First-principles data

According to HSE06+D3, CdI2-type NiO2 (+2.4% [1-100]/[0001] shear strain) has a calculated E_gap of 2.64 eV.

In experiments on unstrained InGaS3 (P61), the band gap is 2.73 eV (imaging spectroscopic ellipsometry). According to rVV10, InGaS3 (No. 36) (uniaxial strain ε = -2% along [100]) has a calculated direct gap E_g,dir of 1.495 eV.

According to WC, Zn5NiO6 (C2/m) (+3% shear strain between [100] and [010]) has a magnetic moment per atom of 0.17 Bohr magnetons per atom.

According to r2SCAN, Rb2PdH2 (No. 139) has an average electronic part of the relative permittivity of 4.536 and a polarization-averaged long-wavelength refractive index of 2.130.

According to MACE-MPA-0 (machine-learned potential), ZrAu3 (I4/mmm) has a bulk modulus of 97 GPa.

According to PET-MAD-S 1.6 (machine-learned potential), ZnSc2Hf (No. 123) has a stiffness matrix element C44 of 60.39 GPa, a Poisson's ratio from the Hill-averaged bulk and shear moduli of 0.264, a longitudinal wave velocity of the polycrystalline aggregate of 4.287 km/s, an isotropic aggregate V_S of 2.429 km/s and a Debye temperature derived from elastic moduli of 291.5 K.

At the PBEsol level, Ti2Rh2SbAs (No. 115) shows a Debye temperature derived from elastic moduli of 356.2 K.

According to BLYP, Ag2Sb2SeS5 (No. 8) (remark: doubtful: it includes the strain energy of another functional's geometry) has a formation enthalpy of 0.04 eV per atom.

At the PBEsol level, Li2RaGeSe4 (No. 121) (-1.6% (001) biaxial strain) (remark: without LO-TO splitting) shows a highest-frequency Γ mode without LO–TO splitting of 319 cm^-1.

According to HSE06, PtAg (No. 59) (remark: doubtful) has a density of states within about 0.2 eV of the Fermi energy of 0.320 states/eV per atom and an average electron speed at the Fermi level of 9.578 10⁵ m/s.

At the r2SCAN level, TiTa2CN2 (No. 156) shows a magnetic moment per atom of 0.11 Bohr magnetons per atom.

At the PBEsol level, Cs2PbClI3Br2 (No. 42) shows a formation enthalpy of -1.17 eV per atom.

At the r2SCAN level, PbWF6 (No. 225) (at the lattice parameters of CaWF6) shows a minimum optical phonon frequency ω_min at the Γ point (imaginary modes negative) of -136.3 cm^-1.

In experiments on Ca2CdAs2 (Cmc21), the volume is 25.44 Å³/atom (296 K, diffraction). According to r2SCAN, Ca2CdAs2 (No. 36) has an atomic volume of 25.5 Å3/atom.

At the PBEsol level, B2 VRu (+2% (110) biaxial strain) shows a density of states within about 0.2 eV of the Fermi energy of 1.686 states/eV per atom, an average electron speed at the Fermi level of 2.890 10⁵ m/s, a total energy per atom referenced to zero strain of 12.74 meV/atom and an average in-plane stress (tensile positive) of 7.370 GPa.

According to HSE06, MgCdHgZnS4 (No. 6) (remark: without LO-TO splitting) has a highest-frequency Γ mode without LO–TO splitting of 347 cm^-1.